Simulation summary

According to rSCAN, IrPtCuAl$_{6}$ (space group P4mm) has a mean density of states in a window of roughly ±0.2 eV centred on E$_{F}$ of 0.397 states/eV per atom. At the DFT (r2SCAN) level, Mo$_{2}$O$_{3}$ (space group R$\bar{3}$c) (uniaxially strained by -1% along [11$\bar{2}$0]) shows a mean density of states in a window of roughly ±0.2 eV centred on E$_{F}$ of 0.134 states/eV per atom, a strain energy per atom of 1.129 meV per atom and an axial stress under uniaxial loading (tensile positive) of -3.272 GPa. According to optPBE-vdW, Hf$_{2}$Mn$_{3}$Fe (space group R$\bar{3}$m) has a mean density of states in a window of roughly ±0.2 eV centred on E$_{F}$ of 0.971 states/eV per atom, a spin polarization around the Fermi energy of 32.80 % and a largest on-site spin moment of 1.523 Bohr magnetons. At the DFT (PBEsol) level, Zr$_{5}$In$_{2}$N$_{3}$ (space group R$\bar{3}$m) (keeping the Ti$_{5}$In$_{2}$N$_{3}$ lattice) shows a mean density of states in a window of roughly ±0.2 eV centred on E$_{F}$ of 0.336 states/eV per atom. According to WC, Co$_{3}$PdNi$_{2}$ (space group P3m1) has a mean density of states in a window of roughly ±0.2 eV centred on E$_{F}$ of 1.061 states/eV per atom, a spin polarization around the Fermi energy of -68.47 % and a largest on-site spin moment of 1.798 Bohr magnetons. According to vdW-DF, Pd$_{2}$Si (space group P6$_{3}$/mmc) (at p = 15 GPa) has a mean density of states in a window of roughly ±0.2 eV centred on E$_{F}$ of 0.404 states/eV per atom. According to LDA (VWN), PuAs (space group Fm-3m) has a mean density of states in a window of roughly ±0.2 eV centred on E$_{F}$ of 3.868 states/eV per atom, a ⟨v$_{F}$⟩ of 0.695 10⁵ m/s, a spin polarization around the Fermi energy of 97.55 % and a largest on-site spin moment of 4.729 Bohr magnetons. In experiments on PuAs (Fm-3m), the ordered moment is 0.67 μB (for Pu). At the DFT (r2SCAN) level, MgCu$_{2}$F$_{6}$ (space group P$\bar{3}$1m) shows a mean density of states in a window of roughly ±0.2 eV centred on E$_{F}$ of 1.021 states/eV per atom, a spin polarization around the Fermi energy of -100 % and a largest on-site spin moment of 0.774 Bohr magnetons. According to DFT (r2SCAN), TaRhPtZn (space group I$\bar{4}$m2) has a mean density of states in a window of roughly ±0.2 eV centred on E$_{F}$ of 0.302 states/eV per atom and a ⟨v$_{F}$⟩ of 3.453 10⁵ m/s. At the hybrid DFT (HSE06) level, CsCl-type MnPd (biaxially strained by +2.4% in the (001) plane, cell otherwise fixed) (remark: not the ground state) shows a mean density of states in a window of roughly ±0.2 eV centred on E$_{F}$ of 0.314 states/eV per atom, a spin polarization around the Fermi energy of -10.70 %, a largest on-site spin moment of 4.522 Bohr magnetons and an average in-plane stress (tensile positive) of 4.582 GPa. When unstrained MnPd (P4/mmm) is measured, the ordered moment is 4.4 μB (for Mn, neutron diffraction). At the MS-B86bl level, ordered RhPdSb$_{0.5}$As$_{0.5}$ (space group P4mm) (uniaxially strained by +2% along [110]) shows a mean density of states in a window of roughly ±0.2 eV centred on E$_{F}$ of 0.161 states/eV per atom. At the LDA+SOC level, Ti$_{4}$AgAl$_{5}$ (space group P4/mmm) (uniaxial strain ∥ [001]: +2.4%, transverse dimensions constant) shows a mean density of states in a window of roughly ±0.2 eV centred on E$_{F}$ of 0.780 states/eV per atom. At the TM level, Lu$_{6}$In$_{2}$N (space group Fm$\bar{3}$m) (keeping the Sc$_{6}$In$_{2}$N lattice) shows a mean density of states in a window of roughly ±0.2 eV centred on E$_{F}$ of 0.741 states/eV per atom. According to r²SCAN+SOC, SrCu$_{2}$GeSb$_{2}$ (space group P$\bar{3}$m1) (keeping the SrCu$_{2}$SnSb$_{2}$ lattice) has a mean density of states in a window of roughly ±0.2 eV centred on E$_{F}$ of 0.152 states/eV per atom. At the DFT (r2SCAN) level, Mg$_{2}$Au$_{2}$Ga (space group Immm) shows a mean density of states in a window of roughly ±0.2 eV centred on E$_{F}$ of 0.259 states/eV per atom. According to DFT (PBEsol), Ti$_{7}$AlN$_{2}$ (space group Fm$\bar{3}$m) has a mean density of states in a window of roughly ±0.2 eV centred on E$_{F}$ of 0.994 states/eV per atom, a G$_{VRH}$ of 82.64 GPa, an aggregate Young's modulus Y (VRH) of 214.0 GPa, an elastic stiffness coefficient c$_{11}$ of 284.9 GPa, an elastic stiffness coefficient c$_{12}$ of 118.5 GPa and an elastic stiffness coefficient c$_{44}$ of 82.28 GPa. At the hybrid DFT (HSE06) level, NbMoAlC (space group P-3m1) shows a mean density of states in a window of roughly ±0.2 eV centred on E$_{F}$ of 0.317 states/eV per atom. According to DFT (LDA), ZrNi$_{2}$As$_{2}$ (space group I4/mmm) (keeping the ZrNi$_{2}$P$_{2}$ lattice) has a mean density of states in a window of roughly ±0.2 eV centred on E$_{F}$ of 0.374 states/eV per atom. According to rMS-RPBEl, MnPtPd2 (space group P4/mmm) has a mean density of states in a window of roughly ±0.2 eV centred on E$_{F}$ of 0.898 states/eV per atom, a ⟨v$_{F}$⟩ of 3.764 10⁵ m/s, a spin polarization around the Fermi energy of 2.59 % and a largest on-site spin moment of 3.964 Bohr magnetons. At the r²SCAN+rVV10 level, Pb$_{3}$HgS$_{4}$ (space group P4/mmm) shows a mean density of states in a window of roughly ±0.2 eV centred on E$_{F}$ of 0.062 states/eV per atom. At the DFT (PBEsol) level, Co$_{4}$Ni (space group Immm) ((100) in-plane biaxial strain of -0.8%) shows a mean density of states in a window of roughly ±0.2 eV centred on E$_{F}$ of 1.089 states/eV per atom, a spin polarization around the Fermi energy of -72.36 %, a largest on-site spin moment of 1.613 Bohr magnetons, a strain energy per atom of 2.034 meV per atom and an average in-plane stress (tensile positive) of -3.877 GPa. According to SG4, V$_{3}$Mo$_{3}$Ge$_{2}$ (space group Pmm2) (keeping the V$_{3}$Cr$_{3}$Ge$_{2}$ lattice) has a mean density of states in a window of roughly ±0.2 eV centred on E$_{F}$ of 0.353 states/eV per atom. At the OFR2 level, Hf6CoGa2 (space group P-62m) shows a mean density of states in a window of roughly ±0.2 eV centred on E$_{F}$ of 1.065 states/eV per atom. According to DFT (r2SCAN), Zr$_{3}$Ir$_{2}$Si$_{4}$ (space group C2/m) has a mean density of states in a window of roughly ±0.2 eV centred on E$_{F}$ of 0.403 states/eV per atom.